Computed values

HSE06 predicts that Dy₃GaS₆ (Cmc2₁) (remark: 4f levels left out) has a computed lowest direct bandgap of 3.04 eV. In experiments on it, the band gap is 2.8 eV (powder, optical absorption edge). HSE06 gives Ba₂(CN₂)F₂ (P3̄m1) a computed lowest direct bandgap of 4.81 eV.